Task: estimate the derived from a Pourbaix diagram (r2SCAN+U, with tabulated energies of ions and oxides) result for HgCo₃O₆ in C2/m, #12.
Answer: maximum Pourbaix decomposition energy per Co atom at pH 14 from 0.6 to 1.5 V 0.88 eV